At the r2SCAN level, Ta<sub>5</sub>Pb<sub>2</sub>C<sub>3</sub> [R-3m] shows an atomic volume of 15.2 Å^3/atom.
According to r2SCAN, InMnVH<sub>6</sub> [P312] (remark: doubtful: the cell isn't fully relaxed) has an atomic volume of 10.9 Å^3/atom.
At the MACE-MPA-0 (machine-learned potential) level, Sc<sub>4</sub>SnAsTe<sub>2</sub> [P2/m] shows an atomic volume of 24.5 Å^3/atom.
In the lab, unstrained V (Im-3m) shows a volume of 13.83 Å³/atom (diffraction). At the TM level, V [Im-3m] (+2% biaxial strain in the (111) plane) shows an atomic volume of 13.4 Å^3/atom.
According to PET-OMat-S (machine-learned potential), IrNi<sub>4</sub> [Immm] has an atomic volume of 11.6 Å^3/atom.
At the r2SCAN level, RuZn<sub>7</sub> [Fm-3m] shows an atomic volume of 13.8 Å^3/atom.
According to rVV10, HfGeSn<sub>2</sub>Se<sub>8</sub> [P-1] has an atomic volume of 26.2 Å^3/atom.
According to r2SCAN+D3(BJ), WZr<sub>3</sub>S<sub>4</sub>Se<sub>2</sub>Te<sub>2</sub> [P3m1] has an atomic volume of 23.7 Å^3/atom.
According to r2SCAN, Mn<sub>2</sub>Fe<sub>5</sub>Co [P3m1] (remark: doubtful: a missing or small moment may come from starting with too little spin, or none) has an atomic volume of 10.0 Å^3/atom.
According to r2SCAN, Ti<sub>7</sub>Co [Pm-3] has an atomic volume of 15.9 Å^3/atom.
At the r2SCAN level, Zn<sub>5</sub>SnSe<sub>4</sub>Te<sub>2</sub> [Pmm2] shows an atomic volume of 22.2 Å^3/atom.
According to PBEsol, Sr<sub>2</sub>PdPt<sub>5</sub>Al<sub>4</sub> [Cmmm] has an atomic volume of 18.0 Å^3/atom.
According to r2SCAN, Fe<sub>6</sub>Ga<sub>2</sub>N [P4/mmm] (remark: doubtful) has an atomic volume of 11.7 Å^3/atom.
According to rVV10, C<sub>8</sub>H<sub>26</sub>Al<sub>2</sub>N<sub>4</sub> [P-1] (at 1.5 GPa) has an atomic volume of 7.5 Å^3/atom.
At the PET-OMat-S (machine-learned potential) level, bismuth oxysulfide [Pnnm] (at 4.5 GPa) shows an atomic volume of 17.2 Å^3/atom.
At the PET-OMat-S (machine-learned potential) level, InGa6P7 [I-4m2] shows an atomic volume of 21.6 Å^3/atom.